{"formula": "AlGaSc2N4", "sg": "Imm2", "case": "uniaxially strained by +1.5% along [010]", "xc": "PBEsol", "atomic volume [Å³ per atom]": 10}
{"formula": "CaFe2O4 (calcium ferrite)", "sg": "Cmcm", "case": "uniaxially strained by +1% along [001]", "xc": "rigid-ion Morse (force field)", "atomic volume [Å³ per atom]": 10}
{"formula": "Al2NP", "sg": "P3m1", "xc": "PBEsol+D3(BJ)", "atomic volume [Å³ per atom]": 15}
{"formula": "AgAu5", "sg": "P2/m", "case": "+2.4% isotropic strain within the (001) plane", "xc": "PBEsol", "atomic volume [Å³ per atom]": 17}
{"formula": "In2NiCo", "sg": "P4/mmm", "case": "-1.6% isotropic strain within the (001) plane", "xc": "MACE-MPA-0 (machine-learned potential)", "atomic volume [Å³ per atom]": 15}
{"formula": "HgCdSTe", "sg": "P3m1", "case": "-1% isotropic strain within the (0001) plane", "xc": "r2SCAN+rVV10", "atomic volume [Å³ per atom]": 30}
{"formula": "Ni3PtSi4", "sg": "R3", "xc": "PBE", "atomic volume [Å³ per atom]": 12}
{"formula": "Ni17Ca4SrAs8", "sg": "Amm2", "xc": "PBE", "atomic volume [Å³ per atom]": 15}
{"formula": "ZnCdO2", "sg": "P3m1", "case": "+2.25% isotropic strain within the (0001) plane", "xc": "PBE", "atomic volume [Å³ per atom]": 15}
{"formula": "Pb2ZrSnO6", "sg": "Pmm2", "case": "+1% biaxial strain in the (001) plane", "xc": "PET-OMAD-S (machine-learned potential)", "atomic volume [Å³ per atom]": 14}
{"formula": "fluorite hafnium dihydride", "xc": "PBEsol", "atomic volume [Å³ per atom]": 9, "experiment": "HfH2 (I4/mmm): volume = 8.79 Å³/atom (diffraction)"}
{"formula": "Co7Ho2B3", "sg": "P6/mmm", "xc": "PBE", "atomic volume [Å³ per atom]": 12}